Computed values

When ZrCu₄Al [F4̄3m, #216] is calculated with DFT-r2SCAN, the bulk elastic modulus is 149 GPa.
When dysprosium oxide chloride [P4/nmm, #129] is calculated with DFT-r2SCAN, the bulk elastic modulus is 82 GPa.
We ran DFT-r2SCAN on KPdNb₃O₉ [Pnc2, #30] and found that its bulk elastic modulus is 133 GPa.
When Ba₃Si₂Po₆ [R3̄c, #167] is calculated with DFT-r2SCAN, the bulk elastic modulus is 19 GPa.
We ran DFT-r2SCAN on CaRh2Ga2 [I4/mmm] and found that its bulk elastic modulus is 100 GPa.
We ran DFT-PBEsol on NaSr₆O₆(O₂) [P2₁/m, #11] and found that its bulk elastic modulus is 74 GPa.
When NiAu₂Pb₆ [P6̄2m, #189] is calculated with DFT-r2SCAN, the bulk elastic modulus is 64 GPa.
We ran r²SCAN+U on Zn₁₁Mn₆Fe₆O₃₂ [R3̄m, #166] and found that its bulk elastic modulus is 172 GPa.
When Mg6SbAsN2 [Fm-3m] is calculated with r²SCAN+rVV10, the bulk elastic modulus is 92 GPa.
When Pt₂GaGeSe₈ [P2/m, #10] is calculated with r²SCAN+D4, the bulk elastic modulus is 52 GPa.
Measurements on GaS (P63/mmc) find a bulk modulus of 37 GPa. When gallium monosulfide [R3m, #160] is calculated with DFT-r2SCAN, the bulk elastic modulus is 25 GPa.
When Zn₃FeO₄ [Pmn2₁, #31] is calculated with r²SCAN+U, the bulk elastic modulus is 145 GPa.
In experiments on HfC (Fm-3m), the bulk modulus is 241 GPa (298 K). We ran DFT-r2SCAN on hafnium(IV) carbide [P6₃/mmc, #194] and found that its bulk elastic modulus is 243 GPa.
We ran DFT-r2SCAN on Ni₃Sb₂S₂ [C2/m, #12] and found that its bulk elastic modulus is 73 GPa.
We ran r²SCAN+rVV10 on Tl2ThTe3 [P63/mcm] and found that its bulk elastic modulus is 31 GPa.
Experimentally, LiFeO2 (disordered rock salt, Fm-3m) has a bulk modulus of 152.8 GPa (300 K, synchrotron powder XRD). We ran r²SCAN+U on LiFeO2 [Pna21] and found that its bulk elastic modulus is 88 GPa.
When Mg₂HfSn₂Se₈ [C2/m, #12] is calculated with r²SCAN+rVV10, the bulk elastic modulus is 42 GPa.
When NiZn₃ [I4/mmm, #139] is calculated with DFT-r2SCAN, the bulk elastic modulus is 134 GPa.
When NaYSnO₄ [Pnma, #62] is calculated with r²SCAN+rVV10, the bulk elastic modulus is 145 GPa.
We ran DFT-r2SCAN on LaAlSi₂S₆ [R3, #146] and found that its bulk elastic modulus is 26 GPa.
When K2Ag(HF2)I2 [C2221] is calculated with r²SCAN+rVV10, the bulk elastic modulus is 25 GPa.
We ran DFT-r2SCAN on AgTaO3 [R-3c] and found that its bulk elastic modulus is 182 GPa.
We ran DFT-r2SCAN on TcSi [Pm3̄m, #221] and found that its bulk elastic modulus is 268 GPa.
When CsPt₃In₄Ga [P6/mmm, #191] is calculated with r²SCAN+rVV10, the bulk elastic modulus is 39 GPa.